crystal; space group; system; functional; remark; result; measured
Be3HgS4; P-43m; -; DFT-PBEsol; -; E_f -0.8 eV atom⁻¹; -
C18H10Cl2; P-1; at 2 GPa; HSE06+D3(BJ); doubtful; m_e* 3.75 m0; -
SrMgSn2O6; R3; -; hybrid DFT (HSE06); -; E_f -2.2 eV atom⁻¹; -
Ba₂PdO₃; Immm; -; DFT (r2SCAN); -; E_f -2.2 eV atom⁻¹; -
In₃AlAs₄; Pm; ordered, space group P1, 42% unlike pairs; DFT (LDA); doubtful: it includes the strain energy of another functional's geometry; energy relative to the Cm ordering -2.477 meV/atom; -
RuMn; P4/mmm; -; DFT (LDA); -; V/N 12 Å3/atom; -
Au₄In₃Sn₃; P3m1; -; DFT (r2SCAN); -; E_f -0.2 eV atom⁻¹; -
T′-La₂CuO₄; -; biaxially strained by +0.8% in the (100) plane; MACE-MPA-0 (machine-learned potential); -; V/N 15 Å3/atom; unstrained La2CuO4 (Cmce): volume 13.63 Å³/atom (diffraction)